{"formula": "L12 Pt₃Zr", "sg": "Pm-3m", "case": "+0.75% (001) biaxial strain", "xc": "MACE-MPA-0 (machine-learned potential)", "energy relative to the unstrained cell [meV/atom]": 1.874, "mean in-plane stress, positive in tension [GPa]": 2.374}
{"formula": "TaZrLaO₆", "sg": "P-31c", "xc": "r2SCAN+D3(BJ)-ATM", "formation energy [eV per atom]": -3.6}
{"formula": "CuAuCa₂", "sg": "Amm2", "xc": "HSEsol+SOC", "density of states within about 0.2 eV of the Fermi level [states/eV per atom]": 0.439, "mean Fermi velocity [10⁵ m/s]": 5.882}
{"formula": "Cd₄K₂Cs₂AsP₃", "sg": "Cm", "case": "P = 1 GPa", "xc": "GGA-PBEsol", "volume [Å³ per atom]": 29}
{"formula": "KCsSe", "sg": "F-43m", "xc": "HSE", "volume [Å³ per atom]": 45}
{"formula": "AlFeMnW", "sg": "F-43m", "xc": "GGA-PBEsol", "elastic constant C44 [GPa]": 152.6, "Poisson's ratio (Hill average)": 0.261, "longitudinal speed of sound in a polycrystal [km/s]": 6.519, "transverse speed of sound in a polycrystal [km/s]": 3.708, "elastic Debye temperature [K]": 533.2}
{"formula": "LiNaK₂SSe", "sg": "Pmm2", "case": "+1% (100) biaxial strain, out-of-plane dimension fixed", "xc": "r2SCAN+D3(BJ)", "static dielectric constant": 9}
{"formula": "palladium diantimonide", "sg": "Pnnm", "xc": "HSE", "formation energy [eV per atom]": -0.4}
{"formula": "PdNb₂Ti₃", "sg": "P4/mmm", "xc": "PET-MAD-S 1.6 (machine-learned potential)", "bulk modulus [GPa]": 126}
{"formula": "CaPtGe", "sg": "Imm2", "case": "at 1.5 GPa", "xc": "GGA-PBEsol", "density of states within about 0.2 eV of the Fermi level [states/eV per atom]": 0.363}
{"formula": "SrCuSF", "sg": "P4/nmm", "xc": "r²SCAN", "lowest optical phonon at the zone centre (negative if imaginary) [cm⁻¹]": 69.07, "mean electronic relative permittivity": 4.889, "long-wavelength refractive index (mean over directions)": 2.211, "birefringence (extraordinary less ordinary index)": -0.337}
{"formula": "Y6InBiC2", "sg": "Fm-3m", "xc": "MACE-MPA-0 (machine-learned potential)", "volume [Å³ per atom]": 24}
{"formula": "rhombohedral BaBiO3", "sg": "R-3", "xc": "r2SCAN+D3(BJ)", "calculated smallest direct gap [eV]": 1.330}
{"formula": "quaternary Heusler SnNiCoMn", "sg": "F-43m", "case": "-1% (001) biaxial strain", "xc": "HSE", "lowest optical phonon at the zone centre (negative if imaginary) [cm⁻¹]": 185.6}
{"formula": "MgCd4S5", "sg": "R3m", "xc": "PET-OMAD-S (machine-learned potential)", "lowest optical phonon at the zone centre (negative if imaginary) [cm⁻¹]": 28.61}
{"formula": "Ca₃SrN₄H₂", "sg": "P1", "xc": "PET-OMat-S (machine-learned potential)", "formation energy [eV per atom]": -0.6}
{"formula": "Sn₈PtCu", "sg": "C222", "xc": "r²SCAN", "lattice constant a [Å]": 6.387, "lattice constant b [Å]": 11.71, "lattice constant c [Å]": 6.411, "density [g/cm³]": 8.367, "mean distance to the nearest neighbour [Å]": 2.782}
{"formula": "AgPt₃", "sg": "P4/mmm", "xc": "rev-vdW-DF2", "volume [Å³ per atom]": 16, "experiment": "AgPt3 (Pm-3m): volume 14.83 Å³/atom (diffraction)"}
{"formula": "InIrCa₂N", "sg": "P4/mmm", "xc": "r²SCAN", "formation energy [eV per atom]": -0.7}
{"formula": "NiHf₆Ge₂", "sg": "P-62m", "xc": "PET-OMat-S (machine-learned potential)", "formation energy [eV per atom]": -0.5}
{"formula": "CdZn2Se3", "sg": "P31m", "xc": "HSE", "calculated band gap [eV]": 2.0}
{"formula": "Hg₂Cd₃S₄Se", "sg": "R3m", "xc": "HSE", "calculated smallest direct gap [eV]": 1.008}
{"formula": "Cd₇S₄TeSe₂", "sg": "Cm", "xc": "BLYP+D3(BJ)", "remark": "doubtful: it includes the strain energy of another functional's geometry", "energy of mixing from Cd7S4Se3 and Cd7S4Te3 in the Imm2 structure [meV/atom]": 0.874}
{"formula": "Ti₃HfN₄", "sg": "I4/mmm", "xc": "r²SCAN", "density of states within about 0.2 eV of the Fermi level [states/eV per atom]": 0.409}